When ordered Y3In0.5Ga0.5N4 (space group C2/m) is calculated with MACE-MPA-0 (machine-learned potential), the average volume per atom is 13.9 Å3/atom. We ran PET-MAD-S 1.6 (machine-learned potential) on Hg2NCl (space group R3m) (under 2 GPa) and found that its average volume per atom is 22.0 Å3/atom. In experiments on InAs (F-43m), the volume is 27.79 Å³/atom (diffraction). When WZ indium arsenide is calculated with DFT (PBEsol), the average volume per atom is 28.2 Å3/atom. Experimentally, unstrained AlN (P63mc) has a volume of 10.43 Å³/atom (diffraction). We ran DFT (PBEsol) on aluminum nitride ((10-10) plane strained biaxially by -0.8%) and found that its average volume per atom is 10.3 Å3/atom. When Nb3Co3Ge2Si (space group P-62m) ((10-10) plane strained biaxially by -2%) is calculated with PET-OMat-S (machine-learned potential), the average volume per atom is 13.8 Å3/atom. We ran DFT (PBE) on AgAl5S8 (space group F-43m) and found that its average volume per atom is 18.9 Å3/atom. Experiment gives WO3 (P21/c) a volume of 13.22 Å³/atom (diffraction). When monoclinic WO3 (space group P21/c) is calculated with DFT (PBEsol), the average volume per atom is 13.7 Å3/atom. We ran DFT (PBE) on TiTaGeSi3 (space group C2) (at 1.5 GPa) and found that its average volume per atom is 14.8 Å3/atom. In experiments on TiN (Fm-3m), the volume is 9.49 Å³/atom (diffraction). When titanium nitride is calculated with DFT (PBEsol), the average volume per atom is 9.3 Å3/atom. In experiments on MgCO3 (R-3c), the volume is 9.32 Å³/atom (diffraction). We ran PET-MAD-S 1.6 (machine-learned potential) on magnesite (magnesium carbonate) and found that its average volume per atom is 9.3 Å3/atom. When ordered Cd0.2Hg0.4Zn0.4S (space group Imm2) ((010) plane strained biaxially by +0.75%) is calculated with DFT (PBE), the average volume per atom is 24.1 Å3/atom. When ordered Sn0.125Si0.375Ge0.5 (space group Cm) ((001) plane strained biaxially by -0.8%) is calculated with DFT (LDA), the average volume per atom is 21.8 Å3/atom. As measured, YGa2 (P6/mmm) has a volume of 21.10 Å³/atom (diffraction). When YGa2 (space group P6/mmm) is calculated with BLYP, the average volume per atom is 22.2 Å3/atom. When Pb2SnNbO6 (space group P4/mmm) is calculated with SevenNet-0 (machine-learned potential), the average volume per atom is 14.1 Å3/atom. When Cd5Zn2S7 (space group R3m) is calculated with PET-OMat-S (machine-learned potential), the average volume per atom is 24.4 Å3/atom. Experimentally, unstrained MgF2 (P42/mnm) has a volume of 10.88 Å³/atom (diffraction). We ran DFT (PBE) on rutile magnesium fluoride ((001) plane strained biaxially by -0.8%) and found that its average volume per atom is 11.2 Å3/atom. When Zr2AlS3 (space group P-3m1) (under 0.5 GPa) is calculated with DFT (PBE), the average volume per atom is 18.2 Å3/atom. We ran MACE-MPA-0 (machine-learned potential) on Cu2CdHfO4 (space group C2/m) (+2% biaxial strain in the (001) plane) and found that its average volume per atom is 15.0 Å3/atom. We ran PBE+U on RbAgNiO2 (space group Cccm) and found that its average volume per atom is 16.7 Å3/atom. We ran PET-MAD-S 1.6 (machine-learned potential) on Sc2YAlN4 (space group Pmmm) (under 5 GPa) and found that its average volume per atom is 11.2 Å3/atom. We ran PBE+D3(BJ) on WNbS4 (space group P-6m2) and found that its average volume per atom is 18.0 Å3/atom. Experimentally, unstrained Sr2ZnN2 (I4/mmm) has a volume of 19.24 Å³/atom (diffraction). We ran PET-OMAD-S+D3(BJ) (machine-learned potential) on Sr2ZnN2 (space group I4/mmm) ((100) plane strained biaxially by +2%) and found that its average volume per atom is 18.3 Å3/atom. We ran PBE+U on Ba6Y2Fe4O15 (space group C2) and found that its average volume per atom is 16.9 Å3/atom. We ran PET-OMat-S (machine-learned potential) on Mg3NH3 (space group Pm-3m) and found that its average volume per atom is 10.7 Å3/atom. When Cd7S4Se3 (space group R3m) is calculated with PET-MAD-S 1.6+D3(BJ) (machine-learned potential), the average volume per atom is 26.4 Å3/atom. When Ag2FeAlF7 (space group Imma) is calculated with PBE+U, the average volume per atom is 13.5 Å3/atom. We ran MACE-MPA-0 (machine-learned potential) on MgZn2S3 (space group Cc) and found that its average volume per atom is 21.2 Å3/atom. Experiment gives La2O2S (P-3m1) a volume of 19.70 Å³/atom (diffraction). When hexagonal lanthanum oxysulfide is calculated with DFT (PBEsol), the average volume per atom is 19.2 Å3/atom. Experiment gives unstrained LuH2 (Fm-3m) a volume of 10.62 Å³/atom (diffraction). When fluorite-type lutetium dihydride (space group Fm-3m) ((111) plane strained biaxially by +1%) is calculated with DFT (r2SCAN), the average volume per atom is 10.6 Å3/atom. We ran DFT (r2SCAN) on copper germanide (space group Pm-3m) and found that its average volume per atom is 12.4 Å3/atom. As measured, La2CoO4 (Cmce) has a volume of 13.50 Å³/atom (diffraction). When tetragonal La2CoO4 (space group I4/mmm) is calculated with CHGNet 0.3.0 (machine-learned potential), the average volume per atom is 14.6 Å3/atom. We ran DFT (PBEsol) on GaB3SbAs3 (space group Ima2) (Cm ordering, 42% unlike pairs) and found that its average volume per atom is 17.0 Å3/atom.